DFT results

Ruddlesden–Popper KLaTiO₄, +1% (001) biaxial strain by DFT-PBEsol -> theoretical minimum direct energy gap 2.505 eV; vs measured: unstrained KLaTiO4 (P4/nmm): band gap 4.09 eV (powder)
ordered Hf₀.₅Ti₀.₅SiO₄ (space group I4̄m2), +1.2% (001) biaxial strain by DFT-PBE -> a 6.578 Å, cell parameter along the c axis 5.918 Å, ρ 5.324 g/cc, ⟨dNN⟩ 1.717 Å, minimum distance from Hf to its nearest neighbors 2.121 Å, longest Hf–neighbour distance in the first coordination sphere 2.252 Å
ordered In₀.₅Al₀.₅As₀.₅Sb₀.₅ (space group Pmm2) by DFT-PBE -> bulk modulus K 49 GPa
Cr2WHfN4 (space group P3m1), -1% biaxial strain in the (0001) plane by DFT-r2SCAN (remark: doubtful) -> V/N 9 Å³/atom
Fe1 La1 P1 S1 (space group P4/nmm) by MACE-MPA-0 (machine-learned potential) -> stiffness matrix element C44 61.51 GPa
orthorhombic NiGe, uniaxially strained by -2.25% along [100], zero transverse strain by DFT-PBE -> density of states within about 0.2 eV of the Fermi energy 0.323 states/eV per atom, E_strained − E_unstrained 5.609 meV per atom, uniaxial stress (tension positive) -5.436 GPa
Cr1 Fe1 P2 Pd2 (space group P6̄2m), with the lattice vectors of CrFeNi₂P₂ by DFT-PBE -> ⟨dNN⟩ 2.242 Å, average distance from the Pd site to its 12 nearest neighbors 2.520 Å
Br2 In1 P2 V1 (space group P6̄m2), ε_biax = +1% in the (0001) plane, all other strains zero by PBE+D3(BJ) -> density of states within about 0.2 eV of the Fermi energy 0.597 states/eV per atom, E_strained − E_unstrained 1.643 meV per atom, average in-plane stress (σxx + σyy)/2 (tensile > 0) 1.214 GPa
Hf3 N2 Nb1 (space group Amm2) by MACE-MPA-0 (machine-learned potential) -> minimum optical phonon frequency ω_min at the Γ point (imaginary modes negative) 22.07 cm-1
B1 Ga6 Si2 (space group P6̄2m) by DFT-PBE -> V/N 17 Å³/atom
B1 NaI by DFT-PBEsol -> V/N 33 Å³/atom; vs measured: volume 33.90 Å³/atom (diffraction)
rock-salt InN (space group Fm-3m) by GFN1-xTB (tight binding) -> V/N 14 Å³/atom; vs measured: InN (P63mc): volume 15.39 Å³/atom (diffraction)
Li1 Sb1 Te2 (space group R3̄m) by MACE-MPA-0 (machine-learned potential) -> V/N 29 Å³/atom
Al1 As1 B3 P3 (space group P3m1) by PET-MAD-S 1.6 (machine-learned potential) -> VRH shear modulus G 93.47 GPa, Young's modulus (Voigt–Reuss–Hill average) 222.1 GPa, stiffness matrix element C11 243.4 GPa, stiffness matrix element C12 45.86 GPa, stiffness matrix element C13 41.26 GPa, stiffness matrix element C33 334.5 GPa
Au1 Co1 Mn2 P2 (space group Pmn2₁) by PET-OMat-S (machine-learned potential) -> ΔEf -0.2 eV/atom
S3 W1 (space group Pm3̄m), +2.4% (111) biaxial strain by PET-OMAD-S (machine-learned potential) -> V/N 25 Å³/atom